At the PBE level, SrGa2 [P6/mmm] shows a cell volume per atom of 26.7 Å^3/atom. Experiment gives NaH (Fm-3m) a highest zone-centre phonon of 500.3 cm⁻¹ (powder, zone-centre TO phonon). At the PBE level, B1 sodium hydride (remark: without LO-TO splitting) shows a highest phonon wavenumber at q = 0 (without LO–TO splitting) of 505 1/cm. At the PBEsol level, ordered K0.5Li0.5F [P4/mmm, no. 123] shows a ρ_calc of 2.351 g/cm³, a mean nearest-neighbour (NN) spacing of 2.450 Å, a mean Li–neighbor distance (6 nearest neighbors) of 2.457 Å and a mean K–neighbor distance (6 nearest neighbors) of 2.457 Å. In the lab, CdSe (F-43m) shows an electron mobility of 500 cm²/(V s) (β, single crystal, 300 K, largest measured, nearly pure) and a hole mobility of 10 cm²/(V s) (zincblende, intrinsic). At the PBEsol on HSE06 bands + SOC level, zinc-blende CdSe [F-43m] shows an electron mobility averaged over all directions at 300 K of 750.1 cm2/V·s and a directionally averaged hole mobility at 300 K of 49.81 cm2/V·s. At the PBEsol level, GaAl2N3 [I4/mmm] shows an incompressibility of 253 GPa. Experiment gives unstrained Sn (α (gray tin), Fd-3m) a band gap of 0.0 eV (zero-gap). At the MS2 level, alpha-Sn [Fd-3m] (+0.75% biaxial strain in the (110) plane) shows a theoretical bandgap energy of 0.00 eV. At the PBEsol level, NiCuAl2 [P-6m2, no. 187] (remark: doubtful) shows a ⟨vF⟩ of 5.710 10⁵ m/s. In experiments on BN (zinc blende, F-43m) at ambient pressure, the highest zone-centre phonon is 1055 cm⁻¹ (UV Raman). At the PET-OMAD-S (machine-learned potential) level, BN [F-43m] (at 5 GPa) (remark: without LO-TO splitting) shows a highest phonon wavenumber at q = 0 (without LO–TO splitting) of 1043 1/cm.